DFT results

[r2SCAN meta-GGA] MoRu2Ni (space group P-6m2): average volume per atom = 13.5 A^3/atom
[DFT (PBE)] Mn2Ni2SiGe (space group Pmc2_1): average volume per atom = 12.5 A^3/atom
[Stillinger-Weber (force field)] ordered ZnSe0.5Te0.5 (space group Pm), ordered, space group Pm, 44% unlike pairs: average volume per atom = 25.6 A^3/atom
[RPBE] rock-salt VO (remark: not the ground state; doubtful): average volume per atom = 10.4 A^3/atom [experiment: volume = 8.57 Å³/atom (diffraction)]
[DFT (PBE)] ordered Ge0.25Si0.75O2 (space group P312): average volume per atom = 16.7 A^3/atom
[GFN1-xTB (tight binding)] ScSn3Si4 (space group Pm-3m), -1.5% (001) biaxial strain: average volume per atom = 17.3 A^3/atom
[DFT (PBEsol)] GaB2N2P (space group P3m1), external pressure of 4 GPa: average volume per atom = 9.5 A^3/atom
[DFT (PBEsol)] ordered MnSe0.5Te0.5 (space group C222): average volume per atom = 25.6 A^3/atom
[r2SCAN+rVV10] Bi2Te3 (space group R-3m), +1% (0001) biaxial strain: average volume per atom = 35.4 A^3/atom [experiment: unstrained Bi2Te3 (R-3m): volume = 33.87 Å³/atom (diffraction)]
[AM05] CsCu2Br3 (space group Cmcm): average volume per atom = 29.8 A^3/atom [experiment: volume = 29.52 Å³/atom (diffraction)]
[PET-OMAD-S+D3(BJ) (machine-learned potential)] LaYO3 (space group P3m1), [11-20] axis strained uniaxially by +3% (remark: doubtful: it relaxed to a cell whose proportions differ from the given one's by over 8%): average volume per atom = 14.8 A^3/atom
[DFT (PBE)] SrCdP (space group P-6m2): average volume per atom = 26.0 A^3/atom
[DFT (PBE)] Sr2CrReO6 (space group Fm-3m), -1.5% (111) biaxial strain (remark: doubtful): average volume per atom = 12.0 A^3/atom
[PBE+U] Li4SbNi3O8 (space group R-3m): average volume per atom = 9.4 A^3/atom
[PET-OMat-S+D3(BJ) (machine-learned potential)] Ga3P2As (space group Imm2): average volume per atom = 21.0 A^3/atom
[DFT (PBEsol)] LiInHf2O6 (space group Pmm2), external pressure of 6 GPa: average volume per atom = 13.2 A^3/atom
[MACE-MPA-0 (machine-learned potential)] Sn2ZrTiO4S2 (space group I4mm): average volume per atom = 17.5 A^3/atom
[DFT (PBE)] hexagonal Co2Ge (space group P6_3/mmc), external pressure of 6 GPa: average volume per atom = 11.2 A^3/atom
[r2SCAN+D3(BJ)] HfZrCl8 (space group P2), +0.75% biaxial strain in the (001) plane: average volume per atom = 27.4 A^3/atom
[PET-OMat-S (machine-learned potential)] Ag3Sb (space group Pm-3m), at 10 GPa: average volume per atom = 17.9 A^3/atom [experiment: Ag3Sb (Pmm2) at ambient pressure: volume = 18.93 Å³/atom (diffraction)]
[DFT (PBEsol)] NaInO2 (space group R-3m): average volume per atom = 12.5 A^3/atom
[PET-OMAD-S (machine-learned potential)] HgCdSTe (space group P3m1), [11-20] axis strained uniaxially by +1.5%: average volume per atom = 29.6 A^3/atom
[optB88-vdW] TiReSi (space group P-62m): average volume per atom = 14.5 A^3/atom
[r2SCAN meta-GGA] LiInSe2 (space group I4/mcm): average volume per atom = 24.0 A^3/atom
[GFN1-xTB (tight binding)] B5N2P3 (space group Imm2), +2% (010) biaxial strain: average volume per atom = 9.6 A^3/atom
[DFT (PBE)] Ni4Cu5Sn3 (space group P3m1): average volume per atom = 13.8 A^3/atom
[DFT (PBE)] TiCrCo2B2 (space group P-62m): average volume per atom = 9.7 A^3/atom
[DFT-LDA] B1 MgO, +3% (111) biaxial strain: average volume per atom = 9.6 A^3/atom [experiment: unstrained MgO (Fm-3m): volume = 9.34 Å³/atom (diffraction)]
[DFT (PBE)] Ga3PAs2 (space group P3m1): average volume per atom = 22.7 A^3/atom
[GFN1-xTB (tight binding)] Pb6HgZnTe8 (space group P2/m): average volume per atom = 29.1 A^3/atom
[PBE+U] Mn3CuP4O16 (space group Pm): average volume per atom = 12.6 A^3/atom
[DFT (PBEsol)] B1 ScN, external pressure of 15 GPa: average volume per atom = 10.5 A^3/atom [experiment: ScN (Fm-3m) at ambient pressure: volume = 10.94 Å³/atom (diffraction)]